Task: estimate the PBEsol result for wurtzite CdS.
Answer: elastic constant C13 45.39 GPa, elastic constant C33 95.71 GPa, elastic constant C44 15.01 GPa, Poisson's ratio (Hill average) 0.371, longitudinal speed of sound in a polycrystal 4.188 km/s and transverse speed of sound in a polycrystal 1.893 km/s
In the lab, it shows a C13 of 45.7 GPa (wurtzite), a C33 of 93.79 GPa (hexagonal, single crystal), a C44 of 14.8 GPa (wurtzite), a Poisson's ratio of 0.38, a longitudinal speed of sound of 4.5 km/s (single crystal, 300 K, piezoelectrically active mode) and a transverse speed of sound of 1800 m/s, or 1.8 km/s (hexagonal, class 6mm, piezoelectrically stiffened shear mode v4D).

Q: What does PBE give for TiCu2Al [P4/mmm]?
A: The elastic constant C13 is 115.6 GPa, the elastic constant C33 is 136.0 GPa, the elastic constant C44 is 82.99 GPa, the Poisson's ratio (Hill average) is 0.326, the longitudinal speed of sound in a polycrystal is 5.651 km/s and the transverse speed of sound in a polycrystal is 2.872 km/s.

Q: What does LDA give for In4Se3S [P3m1]?
A: The elastic constant C13 is 14.07 GPa, the elastic constant C33 is 38.35 GPa and the elastic constant C44 is 8.65 GPa.

Q: What does LDA give for AlO<sub>3</sub>Y [P3m1]?
A: The elastic constant C13 is 77.35 GPa, the elastic constant C33 is 93.97 GPa, the elastic constant C44 is 66.04 GPa, the Poisson's ratio (Hill average) is 0.376, the longitudinal speed of sound in a polycrystal is 5.742 km/s and the transverse speed of sound in a polycrystal is 2.560 km/s.
When AlO3Y (Pnma) is measured, the longitudinal speed of sound is 8.127 km/s (isotropic value from measured K). When AlO3Y (perovskite structure, Pnma) is measured, the transverse speed of sound is 4.57 km/s (polycrystal).

Task: estimate the PBE+D3(BJ) result for TiPI [P3m1].
Answer: elastic constant C13 9.35 GPa, elastic constant C33 57.12 GPa, elastic constant C44 18.00 GPa and Poisson's ratio (Hill average) 0.193

Q: What does LDA give for GaAlAsSb [R3m]?
A: The elastic constant C13 is 31.35 GPa, the elastic constant C33 is 128.6 GPa and the elastic constant C44 is 33.12 GPa.

Task: estimate the r2SCAN+rVV10 result for PtTe<sub>2</sub> [P-3m1].
Answer: elastic constant C13 32.48 GPa, elastic constant C33 46.45 GPa, elastic constant C44 30.03 GPa and Poisson's ratio (Hill average) 0.246

Q: What does PBE give for AlIn<sub>2</sub>P<sub>3</sub> [I-4m2]?
A: The elastic constant C13 is 50.86 GPa, the elastic constant C33 is 97.26 GPa, the elastic constant C44 is 46.29 GPa, the Poisson's ratio (Hill average) is 0.273, the Vickers hardness (empirical estimate) is 5.394 GPa and the longitudinal speed of sound in a polycrystal is 5.374 km/s.

Q: What does PBEsol give for α-Ti [P6<sub>3</sub>/mmc]?
A: The elastic constant C13 is 82.93 GPa, the elastic constant C33 is 200.2 GPa, the elastic constant C44 is 41.76 GPa, the Poisson's ratio (Hill average) is 0.333, the longitudinal speed of sound in a polycrystal is 6.156 km/s and the transverse speed of sound in a polycrystal is 3.083 km/s.
As measured, it has a C13 of 69 GPa (hcp alpha, single crystal, ultrasonic), a C33 of 183 GPa (hcp, single crystal, 298 K), a C44 of 47 GPa (hexagonal, single crystal, 298 K), a Poisson's ratio of 0.34 (hcp), a longitudinal speed of sound of 6.07 km/s (polycrystal, 295 K) and a transverse speed of sound of 3125 m/s (298 K).

Task: estimate the LDA result for D022 Al<sub>3</sub>Ta [I4/mmm].
Answer: elastic constant C13 60.11 GPa, elastic constant C33 305.4 GPa, elastic constant C44 115.8 GPa, Poisson's ratio (Hill average) 0.184, longitudinal speed of sound in a polycrystal 6.474 km/s and transverse speed of sound in a polycrystal 4.027 km/s

Q: What does PBEsol give for Tl2IBr [P4/mmm]?
A: The elastic constant C13 is 5.17 GPa, the elastic constant C33 is 47.45 GPa and the elastic constant C44 is 2.78 GPa.

Task: estimate the PBEsol result for GaO<sub>8</sub>Sc<sub>3</sub>Zn<sub>2</sub> [R-3m].
Answer: elastic constant C13 103.0 GPa, elastic constant C33 277.1 GPa, elastic constant C44 62.37 GPa, Poisson's ratio (Hill average) 0.307, longitudinal speed of sound in a polycrystal 7.401 km/s and transverse speed of sound in a polycrystal 3.903 km/s

Q: What does PBE+D3(BJ) give for AlInN<sub>2</sub> [P-4m2]?
A: The elastic constant C13 is 129.2 GPa, the elastic constant C33 is 218.6 GPa, the elastic constant C44 is 107.8 GPa, the Poisson's ratio (Hill average) is 0.288, the Vickers hardness (empirical estimate) is 11.88 GPa and the longitudinal speed of sound in a polycrystal is 6.968 km/s.

Q: What does PBEsol give for NaLiS2 [P63/mmc]?
A: The elastic constant C13 is 15.71 GPa, the elastic constant C33 is 61.65 GPa and the elastic constant C44 is 3.02 GPa.

Task: estimate the PBE result for Ca<sub>2</sub>S<sub>3</sub>SeZn<sub>2</sub> [P3m1].
Answer: elastic constant C13 33.08 GPa, elastic constant C33 90.95 GPa, elastic constant C44 0.57 GPa and Poisson's ratio (Hill average) 0.437

Task: estimate the r²SCAN result for BBaF<sub>2</sub>O<sub>3</sub>Sc [P-62c].
Answer: elastic constant C13 35.65 GPa, elastic constant C33 97.22 GPa and elastic constant C44 40.13 GPa

Q: What does r²SCAN give for ILaS<sub>4</sub>Sc<sub>2</sub> [P4/mmm]?
A: The elastic constant C13 is 31.91 GPa, the elastic constant C33 is 75.06 GPa, the elastic constant C44 is 6.95 GPa, the Poisson's ratio (Hill average) is 0.365, the longitudinal speed of sound in a polycrystal is 4.800 km/s and the transverse speed of sound in a polycrystal is 2.212 km/s.

Task: estimate the PBE result for hcp Co.
Answer: elastic constant C13 116.1 GPa, elastic constant C33 406.3 GPa, elastic constant C44 97.87 GPa and largest spin moment on one atom 1.635 μB
Experiment gives it a C13 of 102.7 GPa (hexagonal, single crystal, adiabatic), a C33 of 358 GPa (hexagonal, single crystal, 298 K, adiabatic), a C44 of 75.5 GPa (hexagonal, single crystal, adiabatic) and an ordered moment of 1.71 μB (powder, for Co).

Q: What does PBE+D3(BJ) give for AsScSe<sub>2</sub>Te [R3m]?
A: The elastic constant C13 is 27.37 GPa, the elastic constant C33 is 77.66 GPa, the elastic constant C44 is 35.75 GPa and the Poisson's ratio (Hill average) is 0.223.

Q: What does PBE give for HfMoN<sub>2</sub> [P-6m2]?
A: The elastic constant C13 is 159.2 GPa, the elastic constant C33 is 612.2 GPa, the elastic constant C44 is 170.7 GPa, the Poisson's ratio (Hill average) is 0.244, the longitudinal speed of sound in a polycrystal is 6.831 km/s and the transverse speed of sound in a polycrystal is 3.975 km/s.

Task: estimate the LDA result for Cs<sub>2</sub>RbS<sub>8</sub>Ta [I-42m].
Answer: elastic constant C13 9.83 GPa, elastic constant C33 45.08 GPa and elastic constant C44 7.05 GPa

Q: What does vdW-DF-cx give for GaInS<sub>2</sub> [P-6m2]?
A: The elastic constant C13 is 15.24 GPa, the elastic constant C33 is 45.44 GPa, the elastic constant C44 is 12.31 GPa and the Poisson's ratio (Hill average) is 0.262.

Task: estimate the PBEsol result for PdZn3 [P-6m2].
Answer: elastic constant C13 89.17 GPa, elastic constant C33 194.1 GPa, elastic constant C44 46.23 GPa, Poisson's ratio (Hill average) 0.347, longitudinal speed of sound in a polycrystal 4.317 km/s and transverse speed of sound in a polycrystal 2.087 km/s

Task: estimate the LDA result for 3R-S<sub>2</sub>Ta [R3m].
Answer: elastic constant C13 13.73 GPa, elastic constant C33 72.19 GPa, elastic constant C44 17.45 GPa and Poisson's ratio (Hill average) 0.253